Simulation summary

Task: estimate the DFT-HSE06 result for BaSr₃Sn₄O₁₂ (Pm).
Answer: calculated Eg^SOC 3.36 eV, theoretical density 6.60 g/cm³ and formation energy ΔEcp relative to the most competing phases 10 meV/atom

Task: estimate the r2SCANh result for Ag₈PbCd₃Zn₁₂Ga₈S₃₂ (P1).
Answer: calculated Eg^SOC 2.28 eV, theoretical density 4.57 g/cm³ and formation energy ΔEcp relative to the most competing phases 21 meV/atom

Task: estimate the r2SCANh result for Ag₁₆HfSi₇S₂₄ (P1).
Answer: calculated Eg^SOC 2.40 eV, theoretical density 4.55 g/cm³ and formation energy ΔEcp relative to the most competing phases 28 meV/atom

Task: estimate the HSEsol result for Mg8Cd8OSe8S7 (Cm).
Answer: calculated Eg^SOC 1.91 eV, theoretical density 4.21 g/cm³ and formation energy ΔEcp relative to the most competing phases 114 meV/atom

Task: estimate the r2SCANh result for Cu16WMo7O32 (I222).
Answer: calculated Eg^SOC 2.37 eV, theoretical density 4.79 g/cm³ and formation energy ΔEcp relative to the most competing phases 60 meV/atom

Q: What does DFT-HSE06 give for (NS₂)₇(NTeS)(AsF₆)₈ (Cm)?
A: The calculated Eg^SOC is 1.92 eV.

Task: estimate the B3LYP result for Ga₃Al₈BP₁₂ (P1).
Answer: calculated Eg^SOC 2.82 eV, theoretical density 2.77 g/cm³ and formation energy ΔEcp relative to the most competing phases 57 meV/atom

Task: estimate the HSE06+D3 result for TlSb₁₅Br₄₈ (Cm).
Answer: calculated Eg^SOC 2.89 eV, theoretical density 4.70 g/cm³ and formation energy ΔEcp relative to the most competing phases 15 meV/atom

Task: estimate the DFT-HSE06 result for WTe₃O₁₂ (P1̄).
Answer: calculated Eg^SOC 3.60 eV

Task: estimate the DFT-HSE06 result for In₁₇GaAl₆O₃₆ (P1).
Answer: calculated Eg^SOC 3.36 eV

Task: estimate the DFT-HSE06 result for Sr5MgNb36O96 (C2).
Answer: calculated Eg^SOC 3.39 eV

Experiment gives Bi2MoO6 (orthorhombic gamma phase (Aurivillius), Pca21) a band gap of 2.73 eV (powder, UV-Vis diffuse reflectance). Experiment gives Bi2MoO6 (γ, koechlinite, Pca21) a density of 8.25 g/cm³ (X-ray density).
Q: What does DFT-HSE06 give for Bi₂MoO₆ (Aea2)?
A: The calculated Eg^SOC is 3.48 eV, the theoretical density is 7.85 g/cm³ and the formation energy ΔEcp relative to the most competing phases is -4 meV/atom.

Q: What does DFT-HSE06 give for Mg15PbB144N16 (R3m)?
A: The calculated Eg^SOC is 2.01 eV.

Q: What does r2SCANh give for InAl₁₅Si₈Se₈ (C2)?
A: The calculated Eg^SOC is 1.90 eV, the theoretical density is 3.02 g/cm³ and the formation energy ΔEcp relative to the most competing phases is 76 meV/atom.

Task: estimate the HSEsol result for Ag4Cu4Al8OTe15 (P1).
Answer: calculated Eg^SOC 1.97 eV, theoretical density 5.26 g/cm³ and formation energy ΔEcp relative to the most competing phases 68 meV/atom

Q: What does r2SCANh give for Zn₃₁SnO₁₆S₁₆ (C2)?
A: The calculated Eg^SOC is 1.50 eV, the theoretical density is 4.91 g/cm³ and the formation energy ΔEcp relative to the most competing phases is 94 meV/atom.

Q: What does DFT-HSE06 give for Ag₃CuTa₈F₄₈ (P1̄)?
A: The calculated Eg^SOC is 3.13 eV.

Q: What does DFT-HSE06 give for ZrBe8Si7As4P12 (P1)?
A: The calculated Eg^SOC is 1.71 eV, the theoretical density is 3.05 g/cm³ and the formation energy ΔEcp relative to the most competing phases is 85 meV/atom.

Q: What does r2SCANh give for Ag8Hf4(AsO4)(PO4)7 (P1)?
A: The calculated Eg^SOC is 3.17 eV, the theoretical density is 5.35 g/cm³ and the formation energy ΔEcp relative to the most competing phases is 43 meV/atom.